1. alpha-TiNI (#59): PBE+D3(BJ) lattice constant a 3.501 Å, lattice constant b 3.945 Å, lattice constant c 8.875 Å; vs experimental value: a = 3.941, b = 3.515, c = 8.955 Å (on the paper's own axes)
2. orthorhombic ZnGeN2: optB88-vdW calculated smallest direct gap 1.761 eV; vs experimental value: band gap 3.2 eV
3. triclinic Ta3Na4SbO12 (#2): DFT (PBE) mean distance from Sb to its 6 nearest neighbours 2.003 Å
4. trigonal SnSi5C4Ge2 (#156), neutral antisite Si on the Ge sublattice (3-fold site), supercell of 36 atoms: DFT (PBE) mean outward shift of the defect site's first shell of neighbours -0.041 Å, largest shift of a host atom 0.050 Å